ordered Cd₀.₂₅Zn₀.₇₅Se in P-4m2, tetragonal; HSE; atomic volume: 25 Å3/atom
indium orthotantalate in P2₁/c, monoclinic; vdW-DF3-opt1; atomic volume: 12 Å3/atom [measured: InTaO4 (P2/c): volume 11.98 Å³/atom (diffraction)]
InGa3P4 in Pm, at 6 GPa; PBE0; atomic volume: 20 Å3/atom
ZrTa3Si2 in Fmm2; BEEF-vdW; atomic volume: 17 Å3/atom
WPt₂Cu in P4/mmm, tetragonal, -0.75% (100) biaxial strain; HSE; atomic volume: 14 Å3/atom
Nb4C3 in I4/mmm; MACE-MPA-0 (machine-learned potential); atomic volume: 13 Å3/atom
Y₂RuSi₂ in P4/mbm, tetragonal; r²SCAN; atomic volume: 19 Å3/atom
InSn₃C₃N in Pm, monoclinic; DFT-LDA; atomic volume: 15 Å3/atom
TlAlCl₂F₄ in C2/m, monoclinic; r²SCAN; atomic volume: 16 Å3/atom
Mg₅ZnO₆ in R32, rhombohedral; PET-OMat-S (machine-learned potential); atomic volume: 11 Å3/atom
Ta₂V₂WCr in P4mm, tetragonal; HISS; atomic volume: 15 Å3/atom
Sr₂Ag in I4/mcm, tetragonal; HSE; atomic volume: 40 Å3/atom
CaAgZn₂Al in Imm2, orthorhombic; GGA-PBEsol; atomic volume: 19 Å3/atom
Si5C3Ge2 in I-4m2; WC; atomic volume: 14 Å3/atom
Rb₂Cd₂SSe₂ in C2/m, monoclinic; PET-OMAD-S (machine-learned potential); atomic volume: 31 Å3/atom
NiSi in Pmmn; DFT-LDA; atomic volume: 11 Å3/atom [measured: NiSi (Pnma): volume 12.15 Å³/atom (diffraction)]